Calculated properties

F$_{5}$LuRb$_{2}$ (Cmcm), without spin polarization
functional: PBE
theoretical bandgap energy: 5.90 eV

BaRh$_{2}$Si$_{2}$ (I4/mmm)
functional: r2SCAN
rigidity modulus: 52 GPa
modulus of elasticity: 126 GPa

scacchite (Cl$_{2}$Mn), gap: HSE06, wavelength: 589, thickness: 500
functional: r2SCAN+U+rVV10 with independent particles and HSE06's gap, where absorption reaches 1 per μm
remark: by direct transitions alone, 1.12 eV above the indirect gap
photon energy at which the absorption coefficient reaches 1 μm⁻¹: 5.79 eV

AuBiIn$_{5}$ (I4mm)
functional: r2SCAN
rigidity modulus: 6 GPa
modulus of elasticity: 18 GPa

Cs$_{2}$F$_{6}$InSc (Fm-3m)
functional: HSE06
theoretical bandgap energy: 5.03 eV

IIrSe (F-43m)
functional: optB86b-vdW
V/N: 27.0 Å³ per atom

BiSe$_{2}$Tl (R-3m)
functional: r2SCAN+rVV10
V/N: 29.5 Å³ per atom

Ce$_{2}$CoCu$_{3}$Si$_{4}$ (P4$_{2}$/nnm)
functional: r2SCAN
theoretical bandgap energy: 0.00 eV

rhombohedral CdO$_{3}$Ti
functional: r2SCAN
rigidity modulus: 57 GPa
modulus of elasticity: 153 GPa
observed: CdO3Ti (perovskite, Pnma): shear modulus = 98 GPa (isotropic aggregate)

Hf$_{3}$N$_{3}$Ta$_{2}$ (I4/mmm)
functional: r2SCAN
theoretical bandgap energy: 0.00 eV

Gd$_{2}$RbS$_{2}$Sb (P6$_{3}$/mmc)
functional: PBE
maximum on-site magnetic moment: 6.87 μB
magnetisation μ$_{0M}$: 0.00 T
energy of the lowest non-ferromagnetic order relative to the ferromagnetic state: -9 meV per magnetic atom

C$_{7}$H$_{8}$S$_{2}$ (P1)
functional: r2SCAN+D4
lattice energy U$_{L}$: 73.5 kJ/mol

EuNaO$_{2}$ (R-3m)
functional: the Hubbard-I limit (on PBEsol, with multiplets scaled to measurement)
valence-band-to-4f charge-transfer energy: 3.3 eV
Ln valence from DFT+Hubbard-I: 3

Fe$_{2}$GeS$_{4}$ (I-42m)
functional: r2SCAN
formation energy ΔE$_{cp}$ relative to the most competing phases: 161 meV per atom

HfLu$_{2}$O$_{4}$S (Cmc2$_{1}$)
functional: PBEsol, at 300 K with vibrations
vibrationally corrected PBEsol equilibrium volume at 300 K: 13.69 Å³ per atom

Na2NiF5 (Immm), element: Ni
functional: PBEsol+U+V
mean U_LR: 7.62 eV
mean extended Hubbard parameter V for metal–ligand pairs (linear response): 1.12 eV
d-projected weight at the valence-band maximum (VBM) within PBEsol+U+V: 21 %